Calculated properties

Task: estimate the DFT-PBEsol result for tetragonal Ba2ZnN2 (I4/mmm, tetragonal).
Answer: mean electron effective mass 0.88 m_e

Task: estimate the DFT-PBEsol result for monteponite (CdO) (remark: doubtful).
Answer: density of states within about 0.2 eV of the Fermi level 0.046 states/eV per atom

Q: What does DFT-PBE give for trigonal AlB2N2P (P3m1, trigonal) (under biaxial strain of -1.5% in the (0001) plane)?
A: The theoretical band gap is 0.00 eV.

Task: estimate the PET-OMAD-S (machine-learned potential) result for merenskyite (PdTe2).
Answer: bulk modulus 76 GPa
When PdTe2 (P-3m1) is measured, the bulk modulus is 102 GPa (trigonal CdI2 type, high-pressure X-ray diffraction).

Task: estimate the DFT-r2SCAN result for rhombohedral CaCAs2 (R-3m, rhombohedral).
Answer: mean electron effective mass 0.95 m_e

Q: What does DFT (LDA) give for perovskite KMgF3 (remark: doubtful)?
A: The hole mass (harmonic mean over directions) is 2.335 m_e.

Q: What does DFT-PBEsol give for cubic Ba (Im-3m, cubic)?
A: The density of states within about 0.4 eV of the Fermi level is 1.405 states/eV per atom, the Drude plasma energy (mean over directions) is 3.054 eV and the resistivity times mean free path, ρλ (mean over directions) is 22.44 10⁻¹⁶ Ω m².

Q: What does DFT (LDA) give for Ca3AsCl3 (Pm-3m)?
A: The shear modulus (Hill average) is 29.80 GPa, the Young's modulus (Hill average) is 73.79 GPa, the elastic constant C11 is 114.6 GPa, the elastic constant C12 is 13.11 GPa and the elastic constant C44 is 20.56 GPa.

Q: What does DFT-PBEsol give for CsCl-type SiRu (Pm-3m)?
A: The bulk modulus is 277 GPa.

Q: What does PET-MAD-S 1.6 (machine-learned potential) give for trigonal YScAlN3 (P3m1, trigonal)?
A: The shear modulus (Hill average) is 120.9 GPa, the Young's modulus (Hill average) is 298.9 GPa, the elastic constant C11 is 355.3 GPa, the elastic constant C12 is 124.3 GPa, the elastic constant C13 is 79.07 GPa and the elastic constant C33 is 422.2 GPa.

Q: What does DFT-PBEsol give for cubic Zr3NbC4 (Pm-3m, cubic)?
A: The transverse speed of sound in a polycrystal is 5.155 km/s and the elastic Debye temperature is 735.7 K.

Task: estimate the DFT-PBEsol result for HfZrC (R3m).
Answer: lowest optical phonon at the zone centre (negative if imaginary) 166.6 cm⁻¹, resistivity from phonons at 300 K (in the basal plane) 19.15 μΩ cm, resistivity from phonons at 300 K (along c) 32.73 μΩ cm, electron-phonon coupling constant λ 0.312 and electrons' mean free path at 300 K 7.254 nm